With HSE06 hybrid DFT, we obtain for wurtzite-stannite Cu₂CdGeS₄ (space group Pmn2₁) ((010) biaxial strain, ε = -1%) a unit cell dimension a of 7.659 Å, a unit cell dimension b of 6.645 Å, a lattice parameter c of 6.253 Å, a volumetric mass density of 4.596 g/cm3, a mean NN distance of 2.283 Å and a shortest S–neighbor distance in the first coordination shell of 2.223 Å. Experimentally, Cu2CdGeS4 (Pmn21) has a = 7.692, b = 6.555, c = 6.299 Å (diffraction, on the paper's own axes). Experimentally, unstrained Cu2CdGeS4 (orthorhombic, Pmn21) has a density of 4.6067 g/cm³ (from X-ray cell).
With HSE06 hybrid DFT, we obtain for LaScO2Se (space group Cmcm) (+1.2% uniaxial strain along [100]) a unit cell dimension a of 5.529 Å, a unit cell dimension b of 12.22 Å, a lattice parameter c of 5.369 Å, a volumetric mass density of 5.400 g/cm3, a mean NN distance of 2.347 Å and a shortest La–neighbor distance in the first coordination shell of 2.405 Å.
With DFT (PBEsol), we obtain for Ni2MnFe (space group Pmmm) (remark: doubtful) a unit cell dimension a of 3.499 Å, a unit cell dimension b of 3.546 Å, a lattice parameter c of 10.53 Å, a volumetric mass density of 8.703 g/cm3 and a mean NN distance of 2.463 Å.
With r2SCAN meta-GGA, we obtain for orthorhombic ZrTi₃Si₂ (zirconium titanium silicide) (space group Fmm2) a unit cell dimension a of 5.027 Å, a unit cell dimension b of 8.980 Å, a lattice parameter c of 8.751 Å, a volumetric mass density of 4.893 g/cm3 and a mean NN distance of 2.619 Å.
Calculations on hexagonal intermetallic MnFe₃ (space group P6₃/mmc) with DFT (PBEsol) (remark: doubtful) yield a unit cell dimension a of 4.883 Å, a lattice parameter c of 3.880 Å, a volumetric mass density of 9.223 g/cm3 and a mean NN distance of 2.395 Å.
Calculations on monoclinic ZrW₂TiC₄ (zirconium tungsten titanium carbide) (space group C2/m) ((001) biaxial strain, ε = +1.6%) with r2SCAN meta-GGA yield a unit cell dimension a of 10.59 Å, a unit cell dimension b of 3.161 Å, a lattice parameter c of 5.408 Å, a volumetric mass density of 10.33 g/cm3, a mean NN distance of 2.169 Å and a shortest Ti–neighbor distance in the first coordination shell of 2.228 Å.
Calculations on α-HgS with r2SCAN+D3(BJ) (remark: doubtful) yield a unit cell dimension a of 4.184 Å. Experiment gives it a = 4.172 Å (α (cinnabar), X-ray diffraction).
With HSE06 hybrid DFT, we obtain for monoclinic Pb₂YNbO₆ (lead yttrium niobium oxide) (space group C2/m) ((001) biaxial strain, ε = +1.6%) a unit cell dimension a of 10.15 Å, a unit cell dimension b of 5.937 Å, a lattice parameter c of 5.911 Å, a volumetric mass density of 7.938 g/cm3, a mean NN distance of 2.138 Å and a shortest Y–neighbor distance in the first coordination shell of 2.259 Å.
With r2SCAN meta-GGA, we obtain for BaCdTiSe4 (space group P21/m) (+1% biaxial strain in the (100) plane) a unit cell dimension a of 6.375 Å, a unit cell dimension b of 7.624 Å, a lattice parameter c of 8.863 Å, a volumetric mass density of 4.890 g/cm3, a mean NN distance of 2.553 Å and a shortest Ti–neighbor distance in the first coordination shell of 2.387 Å.
With HSE06 hybrid DFT, we obtain for monoclinic Mg₂ZnHgSe₄ (magnesium zinc mercury selenide) (space group Cm) (under uniaxial strain of -1% in the [100] direction) a unit cell dimension a of 13.83 Å, a unit cell dimension b of 4.212 Å, a lattice parameter c of 7.283 Å, a volumetric mass density of 5.010 g/cm3, a mean NN distance of 2.530 Å and a shortest Se–neighbor distance in the first coordination shell of 2.463 Å.
With DFT (PBEsol), we obtain for orthorhombic intermetallic Mn₃Fe₃PdNi (space group Cmcm) (at a pressure of 1.5 GPa) a unit cell dimension a of 8.015 Å, a unit cell dimension b of 8.064 Å, a lattice parameter c of 5.822 Å, a volumetric mass density of 8.782 g/cm3, a mean NN distance of 2.451 Å and a shortest Ni–neighbor distance in the first coordination shell of 2.419 Å.
Calculations on L12 NbAl₃ with r2SCAN meta-GGA yield a unit cell dimension a of 3.970 Å, a volumetric mass density of 4.615 g/cm3, a mean NN distance of 2.807 Å and a d_min(Al–any atom) of 2.807 Å. As measured, NbAl3 (DO22, I4/mmm) has a density of 4.5 g/cm³ (approximate).
With DFT (PBEsol), we obtain for ScTiFe2C (space group P4/mmm) a unit cell dimension a of 3.842 Å, a lattice parameter c of 4.084 Å and a mean Ti-site bond distance (CN = 2) of 2.042 Å.
With r2SCAN meta-GGA, we obtain for orthorhombic Ba₃Ge₂Si₂ (space group Immm) a unit cell dimension a of 4.192 Å, a unit cell dimension b of 5.093 Å, a lattice parameter c of 19.25 Å, a volumetric mass density of 4.958 g/cm3, a mean NN distance of 2.884 Å and a shortest Si–neighbor distance in the first coordination shell of 2.415 Å.
Calculations on trigonal TaSn₂S₂Se₄ (space group P3m1) with r2SCAN+rVV10 yield a unit cell dimension a of 3.673 Å, a lattice parameter c of 18.46 Å, a volumetric mass density of 6.145 g/cm3 and a mean NN distance of 2.615 Å.
With HSE06 hybrid DFT, we obtain for HP-clinoenstatite MgSiO₃ a unit cell dimension a of 9.413 Å, a unit cell dimension b of 8.840 Å, a lattice parameter c of 5.001 Å, a volumetric mass density of 3.287 g/cm3, a mean NN distance of 1.696 Å and a cell angle beta (conventional cell) of 102.8 deg. In experiments on MgSiO3 (enstatite, Pbca), the density is 3.21 g/cm³ (specific gravity).